PET-MAD-S 1.6 (machine-learned potential) gives Li2InAsS4 (I-42m) an elastic tensor component C44 of 12.15 GPa, a Poisson's ratio (Hill) of 0.308, a longitudinal wave velocity of the polycrystalline aggregate of 3.937 km/s, a transverse wave speed c_T in a polycrystalline solid of 2.076 km/s and a Θ_D (elastic) of 246.6 K.

SevenNet-0 (machine-learned potential) gives MgSc2CSn (P4/mmm) a mean atomic volume of 18.2 A^3/atom.

In experiments on MgO (Fm-3m), the thermal conductivity is 36 W/(m K) (filler material) and the thermal conductivity is 60 W/(m K) (295 K). GGA-PBEsol predicts that MgO (P42/mnm) has a lowest Γ-point phonon frequency excluding acoustic modes (imaginary reported as negative) of 103.2 1/cm, an average κ_L at 300 K of 69.37 W/mK, a phonon thermal conductivity perpendicular to the c-axis at 300 K of 62.40 W/mK, a lattice thermal conductivity in the c direction at 300 K of 83.31 W/mK and an isotopically pure lattice thermal conductivity κ_pure at 300 K, averaged over x, y and z of 74.92 W/mK.

rVV10 predicts that VS2 (P63mc) (remark: not the ground state; doubtful) has an average DOS within approximately ±0.2 eV of the Fermi level of 0.799 states/eV per atom.